Calculated properties

* Ba3MgTa2O9 (space group P-3m1): r2SCAN meta-GGA electron polaron mass 1.6 m0
* Ra2LuIrO6 (space group Fm-3m): r2SCAN meta-GGA spin-wave exchange stiffness D 456 meV Å², exchange stiffness A 2.5 pJ/m
* YFeSi (space group Pnma): r2SCAN+SOC Y orbital magnetic moment (spin quantization axis along b) -0.003 μ_B, Fe orbital magnetic moment (spin quantization axis along b) 0.061 μ_B, local orbital moment on Y for spin quantisation along the a axis -0.003 μ_B, local orbital moment on Fe for spin quantisation along the a axis 0.062 μ_B
* C15 GdPt2: PBE0 formation energy from the elements -1.18 eV/atom; vs expt.: formation enthalpy = -299.9 kJ/mol (powder, direct synthesis calorimetry)
* Li (space group Im-3m): SCAN aggregate shear modulus 4.08 GPa, isotropic modulus of elasticity E 11.1 GPa, isotropic Poisson ratio ν 0.360, stiffness matrix element C11 13.9 GPa, stiffness matrix element C12 12.9 GPa, stiffness matrix element C13 12.9 GPa; vs expt.: shear modulus = 4.24 GPa (bcc, 298 K), Young's modulus = 7.82 GPa (acoustic pulse-echo), Poisson's ratio = 0.359 (bcc), C11 = 13.5 GPa (bcc, 298 K), C12 = 11.3 GPa (single crystal)
* Ba2IrO4 (space group P4/mmm), 193Ir Mössbauer spectrum: r2SCAN meta-GGA ΔE_Q(Ir) 7.79 mm/s, EFG tensor eigenvalue V_zz for Ir 50.5 ×10²¹ V/m², electric field gradient asymmetry η at the iridium nucleus 0.00
* Pd2As (space group Cmc21): r2SCAN+SOC (remark: The undoped crystal's own electrons and holes change the coefficient by 10 μV/K or more up to 10²¹ per cm³ at 300 K, up to 10²¹ at 600 K and up to 10²¹ at 900 K, and the second set's often at heavier doping and lower temperature too. Those values, of which some even have their sign reversed, hang on the overlap, and on giving electrons and holes the same relaxation time. r2SCAN can close a real gap. HSE06 gives these bands no gap) intrinsic Seebeck coefficient along the a axis at 600 K -7 μV K⁻¹, Seebeck tensor component S_bb at room temperature without doping -4 μV K⁻¹, Seebeck tensor component S_bb at 600 K without doping 1 μV K⁻¹, Seebeck tensor component S_bb at 900 K without doping 7 μV K⁻¹
* tetragonal Sr3Ti2O7(001)/tetragonal Cu2ZnSnS4(100) interface: r2SCAN+rVV10 shortest nearest-neighbour distance across the interface 1.91 Å
* RaFeOsO6 (space group P312), 189Os nuclear gamma resonance (NGR) spectrum: r2SCAN meta-GGA nuclear quadrupole coupling constant of osmium -36.59 mm/s, EFG tensor eigenvalue V_zz for Os -51.4 ×10²¹ V/m², electric field gradient asymmetry η at the osmium nucleus 0.00
* BaRhAuSb2 (space group P4/nmm), 197Au nuclear gamma resonance (NGR) spectrum: r2SCAN+rVV10 ΔE_Q(Au) -0.96 mm/s, EFG tensor eigenvalue V_zz for Au -9.04 ×10²¹ V/m², electric field gradient asymmetry η at the gold nucleus 0.00
* M-TbTaO4, O vacancy (V_{O}), Wyck. 8f, x/a = 0.24, y/b = 0.47, z/c = 0.21: DD-RSH-CAM (remark: 4f levels left out) (-2/-1) double acceptor level below the conduction band 0.62 eV
* alpha-GeTe (space group R3m), interstitial Ge: DD-RSH-CAM (0/+2) transition level above the valence band 0.12 eV, (0/+2) transition level below the conduction band 0.44 eV, (-1/0) acceptor level above the valence band 0.47 eV, (-1/0) acceptor level below the conduction band 0.09 eV
* Pd2AuTe3 (space group P-3m1), 197Au Mössbauer spectrum: r2SCAN meta-GGA ΔE_Q(Au) -0.52 mm/s, EFG tensor eigenvalue V_zz for Au -4.88 ×10²¹ V/m², electric field gradient asymmetry η at the gold nucleus 0.00
* YAgAu2Al2 (space group P-3m1), 197Au nuclear gamma resonance (NGR) spectrum: r2SCAN meta-GGA ΔE_Q(Au) 1.15 mm/s, EFG tensor eigenvalue V_zz for Au 10.8 ×10²¹ V/m², electric field gradient asymmetry η at the gold nucleus 0.00
* VNi2Pd6 (space group C2/m): r2SCAN meta-GGA mean spins by Hirshfeld partitioning (V) 1.45 μB
* Sc5FeZn4 (space group P4/mmm): r2SCAN+SOC magnetocrystalline anisotropy coefficient -0.076 MJ/m³, magnetic anisotropy ΔE -0.086 meV per magnetic atom
* InSb covered by amorphous Al2O3: r2SCAN meta-GGA (remark: a learned potential made the glass; this method failed its lab check) dielectric film density 3.015 g/cm^3, high-frequency dielectric constant of the insulator 2.713
* NiPt3 (space group P4/mmm): DFT (PBEsol) density of states at the Fermi energy in the minority spin channel 0.77 per eV per atom
* LaTiPt2Zn (space group I-4m2): r2SCAN meta-GGA T_C 15 K, mean-field ordering temperature 26 K, paramagnetic Curie–Weiss temperature 26 K
* Zr3NiRhAuZn3 (space group P-6): r2SCAN meta-GGA EFG tensor eigenvalue V_zz for Au 18.0 ×10²¹ V/m², electric field gradient asymmetry η at the gold nucleus 0.00
* Cr3GeN (space group Cmcm): r2SCAN+SOC magnetocrystalline anisotropy coefficient 0.024 MJ/m³, magnetic anisotropy ΔE 0.0031 meV per magnetic atom
* amorphous FePC alloy (atomic ratio Fe:P:C = 83:10:7): r2SCAN meta-GGA (remark: a learned potential made the glass) Young's modulus 127.594 GPa
* CaAuInAl (space group Cmc2_1), 197Au nuclear gamma resonance (NGR) spectrum: r2SCAN meta-GGA ΔE_Q(Au) 0.83 mm/s, EFG tensor eigenvalue V_zz for Au 6.91 ×10²¹ V/m², electric field gradient asymmetry η at the gold nucleus 0.94
* MnHfBr6 (space group P-31c): r2SCAN+SOC orbital contribution to the Mn magnetic moment with spins oriented along the c axis 0.014 μ_B, μ_orb of Mn (spins ∥ [1 −1 0]) 0.012 μ_B
* Ba2PtZrO6 (space group Fm-3m), Pt vacancy: r2SCAN with HSE06 band edges (remark: further charges may be stable) (-4/-3) transition level above the valence band 0.96 eV, (-4/-3) transition level below the conduction band 2.35 eV
* Pm-3m TbHg(100) on Fd-3m MgAl2O4(100): r2SCAN+rVV10 (remark: this method failed a lab check: work of separation) W_sep 2.04 J/m²
* Y3BiO7 (space group P-1), antisite Y on the Bi sublattice (Y_{Bi}), on the 1b lattice site at 0, 0, 0.5: DD-RSH-CAM (remark: further charges may be stable) (-1/0) acceptor level above the valence band 1.47 eV, (-1/0) acceptor level below the conduction band 2.73 eV
* wurtzite ZnO (space group P63mc), C on Zn's site, in the growth that favours it most: r2SCAN with HSE06 band edges (remark: further charges may be stable) formation energy at the VBM for charge state +2 -1.10 eV, formation energy at the VBM for charge state +1 1.30 eV
* Fe3Al2Si (space group P-3m1): r2SCAN meta-GGA lowest plasmon frequency 21.23 eV
* BaZrF6 (space group Cmme), F vacancy (V_{F}), Wyckoff position 16o (0.19, 0.13, 0.75): DD-RSH-CAM (-1/0) acceptor level below the conduction band 1.49 eV
* Y2RhAu (space group P4/mmm): r2SCAN meta-GGA EFG tensor eigenvalue V_zz for Au -0.62 ×10²¹ V/m², electric field gradient asymmetry η at the gold nucleus 0.00
* K2Pt (space group Fm-3m): HSE06+SOC (remark: The holes are so heavy that they may hop rather than move in bands, which the calculation assumes) Seebeck coefficient S of the undoped material at 900 K -1003 μV K⁻¹